Crystal  Space group  System  Method  Remark  Result  experiment
hexagonal close-packed elemental sodium  -  -  r2SCAN  -  basal-plane resistivity due to electron-phonon scattering at 300 K 2.826 μΩ-cm; phonon-limited electrical resistivity ρ_c at 300 K 3.142 μΩ-cm; electron-phonon coupling strength λ 0.167; electron mean free path λ (300 K) 48.87 nm  Na (Im-3m): resistivity 4.2 μΩ cm (DC), resistivity 4.3 μΩ cm (273 K), electron–phonon coupling constant 0.16 (recommended thermodynamic lambda)
rutile MgF2  P42/mnm  +1% uniaxial strain along [001]  PBE  -  calculated energy gap 7.00 eV  unstrained MgF2 (P42/mnm): band gap 12.2 eV
O4SiSn  I4_1md, tetragonal  -  rigid-ion Morse (force field)  doubtful: the cell and its end members may not have kept one structure  excess enthalpy over a mechanical mixture of P42/mnm SnO2 and P42/mnm SiO2 109 meV/atom  -
CdCl2 (cadmium(II) chloride)  R-3m, rhombohedral  +1.6% uniaxial strain along [11-20]  PBE+D3(BJ)  without LO-TO splitting  ω_max(Γ) 223 1/cm  -
MoNTa  R3m, rhombohedral  -  PBEsol  -  minimum optical phonon frequency ω_min at the Γ point (imaginary modes negative) 109.7 1/cm; basal-plane resistivity due to electron-phonon scattering at 300 K 33.08 μΩ-cm; phonon-limited electrical resistivity ρ_c at 300 K 32.23 μΩ-cm; electron-phonon coupling strength λ 0.712; electron mean free path λ (300 K) 3.021 nm  -
NTaV  P3m1, trigonal  -  PBEsol  -  average volume per atom 11.8 Å^3/atom  -
PtS  P42/mmc  -2.25% uniaxial strain along [001]  PET-OMat-S (machine-learned potential)  -  average volume per atom 19.0 Å^3/atom  unstrained PtS (P42/mmc): volume 18.36 Å³/atom (diffraction)
LaOCl  P4/nmm  at 4.5 GPa  r2SCAN+D4  doubtful  directionally averaged hole effective mass (harmonic mean) 1.521 m_0  -
YScGa2N4  P4mm  -  PBEsol  -  average volume per atom 11.4 Å^3/atom  -
hcp Mg  P63/mmc  -  r2SCAN  -  average DOS within approximately ±0.4 eV of the Fermi level 0.356 states/eV per atom; Drude plasma energy ħω_p averaged over directions 7.390 eV; free-carrier plasma energy in the ab plane 7.148 eV; c-axis Drude plasma frequency 7.850 eV; ρ_0λ averaged over transport directions 10.50 10⁻¹⁶ Ω m²; product of resistivity and electron mean free path in the ab plane 10.98 10⁻¹⁶ Ω m²  -
zinc-blende beryllium telluride  -  -  PBE  -  compression modulus 57 GPa  bulk modulus 66.8 GPa
hcp zinc metal  P6_3/mmc, hexagonal  -  PBEsol  doubtful  c 4.896 Å; maximum distance from Zn to its first-shell neighbors 2.870 Å  a = 2.66, c = 4.96 Å (hcp)